Simulation summary

tetragonal beryllium silicate in I$\bar{4}$2d by first-order quasi-harmonic phonons in HSE06 (with r²SCAN's k-mesh correction) => HSE06 equilibrium volume at room temperature with phonon contributions 8.18 Å³/atom, fraction of the positive expansion contribution compensated by NTE modes (mode Grüneisen parameter γ$_{i}$ < 0) at room temperature, calculated with HSE06 2 % [expt.: Be2SiO4 (R-3): volume 8.75 Å³/atom (298 K, diffraction)]